| Crystal | Space group | Case | Functional | Result | measured |
|---|---|---|---|---|---|
| orthorhombic NiSi | Pnma | under biaxial strain of -1.6% in the (001) plane | PBEsol | volume per atom 11.6 Å³/atom | unstrained NiSi (Pnma): volume 12.15 Å³/atom (diffraction) |
| InAlSe3 | P6_3/mmc | - | PBEsol | G_VRH 21.60 GPa; polycrystalline Young's modulus (Hill) 58.28 GPa; stiffness matrix element C11 86.96 GPa; stiffness matrix element C12 66.67 GPa; stiffness matrix element C13 36.09 GPa; stiffness matrix element C33 128.8 GPa | - |
| WRuO4 | P-42_1m | - | PBEsol | formation energy from the elements -1.67 eV per atom | - |
| fluorite-type Al2Cu | - | at a pressure of 20 GPa | PBE | lowest optical phonon frequency at Γ (imaginary shown as negative) 329.1 cm-1 | - |